Calculations on InZn2 (space group I4/mmm) with GGA-PBEsol (remark: without LO-TO splitting) yield an ω_max(Γ) of 142 cm-1.

With rVV10, we obtain for Sc2STeSe (space group P2/m) a formation enthalpy of -1.59 eV/atom.

In the lab, SnO2 (P42/mnm) shows a volume of 11.97 Å³/atom (diffraction). Calculations on fluorite-type SnO2 with MS-PBEl yield a volume of 11.1 Å^3/atom.

Calculations on CsZn4BiAs2 (space group P4/mmm) (+1% uniaxial strain along [001]) with TASK yield a calculated direct band gap of 0.407 eV.